Calculated properties

TlCu3S2 (C2/m) was studied in r2SCAN+SOC (remark: doubtful: it includes the strain energy of another functional's geometry), where its formation energy equals -0.28 eV/atom. When it is measured, the formation enthalpy is -159 kJ/mol, or -0.275 eV/atom (298 K, EMF). Cd4HgTe5 (R3m) was studied in HSE06, where its formation energy equals -0.54 eV/atom. Within TPSS, Au2In3Sb (No. 160) (remark: doubtful: it includes the strain energy of another functional's geometry) is found to have a formation energy of -0.11 eV/atom. Within r2SCAN+SOC, Ac2SH4 (No. 166) is found to have a formation energy of -1.19 eV/atom. Hf3ZrPd8 (No. 71) was studied in PET-MAD-S 1.6 (machine-learned potential), where its formation energy equals -0.81 eV/atom. CuAgHgI4 (No. 82) was studied in r²SCAN, where its formation energy equals -0.44 eV/atom. Cs2KRbCa4Sb4 (No. 107) was studied in SCAN+rVV10, where its formation energy equals -0.92 eV/atom. Within HSE06, ScCuIn (No. 194) is found to have a formation energy of -0.40 eV/atom. Ta2Ru3In (P4/mmm) was studied in r2SCAN+rVV10, where its formation energy equals -0.40 eV/atom. Within rVV10, DySBr (No. 59) is found to have a formation energy of -2.15 eV/atom. ZnGaAlO4 (No. 82) was studied in r²SCAN, where its formation energy equals -2.31 eV/atom. Within AM05, KNa2N9 (C2/m) is found to have a formation energy of -0.23 eV/atom. Ta2PtAl3 (No. 166) was studied in r2SCAN+SOC, where its formation energy equals -0.67 eV/atom. Sc2CuAl (P4/mmm) was studied in LAK (remark: doubtful: it includes the strain energy of another functional's geometry), where its formation energy equals -0.37 eV/atom. Within HSE06, Zr4TaAl (No. 38) is found to have a formation energy of -0.09 eV/atom. Within r²SCAN, ZnInGaSe2STe (No. 1) is found to have a formation energy of -0.71 eV/atom. Within PBEsol, Ba2HfPdO6 (Fm-3m) is found to have a formation energy of -2.55 eV/atom. Within r2SCAN+D3(BJ), Sc4GaN5 (No. 166) is found to have a formation energy of -1.86 eV/atom. ZrTa3Si2 (No. 42) was studied in HSE06, where its formation energy equals -0.69 eV/atom. Within PBEsol+D3, Na2PbSnCl6 (No. 146) is found to have a formation energy of -1.59 eV/atom. Ta2Ir (No. 140) was studied in LDA, where its formation energy equals -0.39 eV/atom. Cu6SnTeSe4S4 (No. 44) was studied in r²SCAN, where its formation energy equals -0.17 eV/atom. MgCdS2 (No. 123) was studied in r²SCAN, where its formation energy equals -1.19 eV/atom. Within LDA, Mg4Cd2Te3S3 (No. 1) (remark: doubtful: it includes the strain energy of another functional's geometry) is found to have a formation energy of -0.93 eV/atom.